DFT results

CsI$_{2}$ [#12] was studied in GGA-PBEsol (remark: without LO-TO splitting), where its highest zone-center phonon frequency equals 159 cm-1. Within r²SCAN, Y$_{2}$In$_{2}$AlN$_{5}$ [#166] (+1.5% shear deformation between [0001] and [11$\bar{2}$0]) (remark: without LO-TO splitting) is found to have a highest zone-center phonon frequency of 644 cm-1. Sc$_{3}$Au$_{2}$Pt [#123] was studied in GGA-PBEsol (remark: without LO-TO splitting), where its highest zone-center phonon frequency equals 252 cm-1. ZrNi$_{2}$Si$_{2}$ [#139] (biaxially strained by -1.2% in the (001) plane) was studied in GGA-PBEsol (remark: without LO-TO splitting), where its highest zone-center phonon frequency equals 505 cm-1. Zr2TiAu [P4/mmm] (+1.6% biaxial strain in the (100) plane) was studied in GGA-PBEsol (remark: without LO-TO splitting), where its highest zone-center phonon frequency equals 233 cm-1. Zr$_{2}$Se [#194] ((11$\bar{2}$0) biaxial strain, ε$_{∥}$ = +1.5%, ε$_{⊥}$ = 0) was studied in PET-MAD-S 1.6 (machine-learned potential) (remark: without LO-TO splitting), where its highest zone-center phonon frequency equals 212 cm-1. Within GGA-PBEsol, ordered Ba$_{0.8}$Sr$_{0.2}$O [#87] (remark: without LO-TO splitting) is found to have a highest zone-center phonon frequency of 301 cm-1. Within r2SCAN+D3(BJ), Cu$_{2}$SbNS$_{8}$ [#5] (remark: without LO-TO splitting) is found to have a highest zone-center phonon frequency of 680 cm-1. Sr$_{2}$ZrTiO$_{6}$ [#12] was studied in r²SCAN (remark: without LO-TO splitting), where its highest zone-center phonon frequency equals 818 cm-1. SrNi$_{2}$Si [#59] was studied in PET-OMat-S (machine-learned potential) (remark: without LO-TO splitting), where its highest zone-center phonon frequency equals 391 cm-1. La$_{2}$GaAl$_{2}$Ge [#187] ((0001) biaxial strain, ε$_{∥}$ = +1%, ε$_{⊥}$ = 0) was studied in SevenNet-0 (machine-learned potential) (remark: without LO-TO splitting), where its highest zone-center phonon frequency equals 285 cm-1. Within PET-OMAD-S (machine-learned potential), bismuth monotelluride [#225] (remark: without LO-TO splitting) is found to have a highest zone-center phonon frequency of 108 cm-1. In the lab, BiTe (P-3m1) shows a highest zone-centre phonon of 128 cm⁻¹ (film, Raman at room temperature). HfNb$_{2}$ [#187] was studied in HSE (remark: without LO-TO splitting), where its highest zone-center phonon frequency equals 202 cm-1. Ca$_{2}$Ag$_{6}$AlGa$_{3}$ [#187] was studied in r²SCAN (remark: without LO-TO splitting), where its highest zone-center phonon frequency equals 293 cm-1. ε-Ag$_{3}$Sn [#59] (+1.5% [010] uniaxial strain) was studied in PET-MAD-S 1.6 (machine-learned potential) (remark: without LO-TO splitting), where its highest zone-center phonon frequency equals 151 cm-1. Within HSE, cubic perovskite BaFeO$_{3}$ (remark: without LO-TO splitting) is found to have a highest zone-center phonon frequency of 449 cm-1. Within r²SCAN, SiGeN2O [P1] (+0.75% biaxial strain in the (001) plane) (remark: without LO-TO splitting) is found to have a highest zone-center phonon frequency of 959 cm-1. Hf$_{3}$VSi$_{4}$ [#47] was studied in GGA-PBEsol (remark: without LO-TO splitting), where its highest zone-center phonon frequency equals 363 cm-1. BaCaCu2P2 [P-3m1] was studied in r²SCAN (remark: without LO-TO splitting), where its highest zone-center phonon frequency equals 263 cm-1. Within r²SCAN, LuHfN [#187] (remark: doubtful; without LO-TO splitting) is found to have a highest zone-center phonon frequency of 544 cm-1. Co$_{2}$Pt$_{2}$NiAl [#99] was studied in MACE-MPA-0 (machine-learned potential) (remark: without LO-TO splitting), where its highest zone-center phonon frequency equals 258 cm-1. Ti$_{3}$Zn$_{2}$Cd [#65] was studied in HSE (remark: without LO-TO splitting), where its highest zone-center phonon frequency equals 250 cm-1. B2 PdCu [Pm-3m] (-1.5% biaxial strain in the (111) plane, other dimensions held) was studied in HISS (remark: without LO-TO splitting), where its highest zone-center phonon frequency equals 229 cm-1. NaPtO6I [P312] was studied in r²SCAN (remark: without LO-TO splitting), where its highest zone-center phonon frequency equals 674 cm-1. Y$_{2}$SnAlC [#123] was studied in PET-OMat-S (machine-learned potential) (remark: without LO-TO splitting), where its highest zone-center phonon frequency equals 648 cm-1. V$_{5}$Mo$_{2}$ [#166] was studied in r²SCAN (remark: without LO-TO splitting), where its highest zone-center phonon frequency equals 287 cm-1. ZrV$_{2}$C$_{2}$ [#71] (at the lattice parameters of TiV$_{2}$C$_{2}$) was studied in SevenNet-l3i5 (machine-learned potential) (remark: without LO-TO splitting), where its highest zone-center phonon frequency equals 734 cm-1. Ag4IClBr2 [I-4] was studied in HISS (remark: without LO-TO splitting), where its highest zone-center phonon frequency equals 166 cm-1. Within r²SCAN, epsilon-tantalum(III) nitride [#189] (biaxially strained by +0.8% in the (0001) plane) (remark: without LO-TO splitting) is found to have a highest zone-center phonon frequency of 676 cm-1. Within r²SCAN, Cu$_{2}$CdGeSe$_{3}$Te [#8] (under uniaxial strain of +1% in the [010] direction, other dimensions fixed) (remark: without LO-TO splitting) is found to have a highest zone-center phonon frequency of 250 cm-1. Within r²SCAN, LiZnSbO$_{4}$ [#82] (remark: without LO-TO splitting) is found to have a highest zone-center phonon frequency of 735 cm-1. Within r2SCAN+D3(BJ), BiSbTe$_{2}$Br$_{2}$ [#6] (remark: without LO-TO splitting) is found to have a highest zone-center phonon frequency of 179 cm-1.